DFT results

1. monoclinic Ge2Sb2Se5(0 1 0) slab (Cm), 11.2 Å thick layer: PBE ionization potential (IP) 4.29 eV
2. ThBi2 (P4/nmm): r²SCAN+SOC (remark: doubtful: it includes the strain energy of another functional's geometry) formation energy per atom -0.67 eV atom⁻¹
3. NbWSn2S8 (Cm), sheet, 1 layer: optB86b-vdW computed E_g 0.00 eV
4. triclinic SnGeSi2O8 (P1): SevenNet-l3i5 (machine-learned potential) S-wave velocity of the polycrystalline material 2.285 km s⁻¹, θ_D from elastic constants 276.2 K
5. cubic ordered SrSe0.75S0.25 (Pm-3m): r2SCAN ρ 4.270 g cm⁻³, mean distance to the closest neighbouring atom 3.111 Å, length of lattice vector a 6.222 Å, average distance d_avg from Se to the 6 nearest atoms 3.111 Å, average distance d_avg from S to the 6 nearest atoms 3.111 Å
6. chalcopyrite BeSiAs2, germanium on the arsenic site (Ge_As), 1 in every 16 substituted: r2SCAN (remark: doubtful) net spin magnetization integrated over the cell 0.225 Bohr magnetons, largest local magnetic moment (spin contribution) 0.057 Bohr magnetons
7. rhombohedral BiSbSe2Te (R3m): PBE+D3(BJ) bulk modulus 40 GPa [lab value: BiSbSe2Te (alloy, R-3m): bulk modulus = 46.5 GPa (high-pressure X-ray diffraction)]
8. monoclinic ZrHf2S6 (C2/m), atomically thin sheet, 1 monolayer: PBE+D3(BJ) cleavage energy E_cl 0.40 J/m2
9. C11b AlCr2: PBEsol cell volume per atom 12.2 Å^3/atom
10. Ta4V (Fmmm), (010) surface, 9.2 Å film: PBEsol work function Φ 4.87 eV
11. ilmenite-type NiMnO3 (R-3), neutral oxygen monovacancy (V_O), 40 atoms per supercell, pure elements as reference: PBEsol formation energy 3.55 eV
12. rhombohedral ordered Sn0.5Ge0.5(11-20) slab (R-3m), film thickness: 6.5 Å, termination: H: r2SCAN (remark: doubtful: it includes the strain energy of another functional's geometry) surface energy γ relative to the bulk crystal and gas-phase H2 0.278 J/m2
13. ecandrewsite (zinc metatitanate): SevenNet-0 (machine-learned potential) cell volume per atom 10.7 Å^3/atom
14. nickel germanide, (001) thin film, about 9 Å thick, with aluminum in place of the outermost germanium: PBE work function Φ 4.01 eV
15. monoclinic Zr2HfN3(1 0 0) slab (C2/m), 6.9 Å thick layer: PBE mean distance to the closest neighbouring atom 2.213 Å, extent of the slab's atomic coordinates along the surface normal 4.764 Å, min. internuclear distance 2.147 Å
16. rhombohedral ordered Mg0.5Cd0.5S (R3m): r²SCAN+D4 (remark: doubtful: it includes the strain energy of another functional's geometry) formation energy per atom -1.27 eV atom⁻¹
17. vacancy-ordered double perovskite cesium hexachlorotungstate(IV) (Fm-3m), (1 1 1)-oriented surface, 6.1 Å thick layer: PBE work function Φ 3.79 eV
18. rhombohedral PbMgSSe(11-20) slab (R3m), 6.1 Å thick layer: PBE ionization potential (IP) 4.57 eV
19. rhombohedral LuRbSe2(11-20) slab (R-3m), 8.3 Å thick layer: PBEsol computed E_g (direct) 2.092 eV
20. rhombohedral Ir3La (R-3m): rev-vdW-DF2 formation energy per atom -0.46 eV atom⁻¹
21. zinc-blende SiGe (F-43m), (110) surface, 15.9 Å film, hydrogen-capped: PBE computed E_g (direct) 0.917 eV
22. Sc4AlInN6 (Cmmm), neutral N vacancy (site 2 of 4), 24-atom cell, from the pure elements: LAK (remark: doubtful: it includes the strain energy of another functional's geometry) formation energy 2.48 eV
23. trigonal SnTiS3Se (P3m1), arsenic on the selenium site (As_Se), 1 in every 4 substituted: PET-OMat-S+D3(BJ) (machine-learned potential) substitutional energy 1.70 eV
24. C15 Al2Ca (Fd-3m), neutral oxygen interstitial (O_i), supercell size: 24 atoms: r2SCAN density of electronic states g(E) within roughly 0.4 eV on either side of the Fermi level 0.433 states/eV per atom
25. monoclinic Ni2CoFe3 (C2/m): MEAM (force field) (remark: doubtful: it relaxed to a cell whose proportions differ from the given one's by over 8%; without LO-TO splitting) ω_max(Γ) 275 1/cm
26. cubic Ba3K (Fm-3m): LDA (VWN) density of electronic states g(E) within roughly 0.4 eV on either side of the Fermi level 1.580 states/eV per atom
27. monoclinic ZnMgSi2N4 (Pc): PBE+D2 (remark: doubtful: it includes the strain energy of another functional's geometry) ZnSiN2–MgSiN2 mixing energy (Pna21 endmembers as reference) -8.827 meV/atom
28. trigonal GaIn3Te2Se2 (P3m1), germanium on the indium site (Ge_In) (next to 1 In and 3 Te), 1 in every 12 substituted: r²SCAN+rVV10 (remark: doubtful: the moment doesn't fit the electron count, so bands are partly filled on this k-mesh) net spin magnetization integrated over the cell 0.658 Bohr magnetons, largest local magnetic moment (spin contribution) 0.073 Bohr magnetons
29. cubic OsCa2H6(1 1 1) slab (Fm-3m), 16.5 Å thick layer: PBE0@PBE electron affinity (EA) 0.57 eV
30. cubic boron arsenide, antimony on the arsenic site (Sb_As), 1 in every 16 substituted: PBEsol computed widest gap in the density of states around E_F 1.037 eV, computed gap between the highest occupied and lowest unoccupied levels 1.037 eV [lab value: undoped BAs (zincblende, F-43m): band gap = 1.83 eV (single crystal, UV-Vis transmission)]
31. trigonal ordered Ga0.75Al0.25Sb (P3m1), arsenic on the antimony site (As_Sb) (site 1 of 4), 1 in every 16 substituted: PBEsol (remark: doubtful: it includes the strain energy of another functional's geometry) substitutional energy -0.21 eV
32. orthorhombic Al6Cu5Rh (Pmmm): PBEsol length of lattice vector a 2.998 Å, b 6.022 Å, lattice constant c 8.594 Å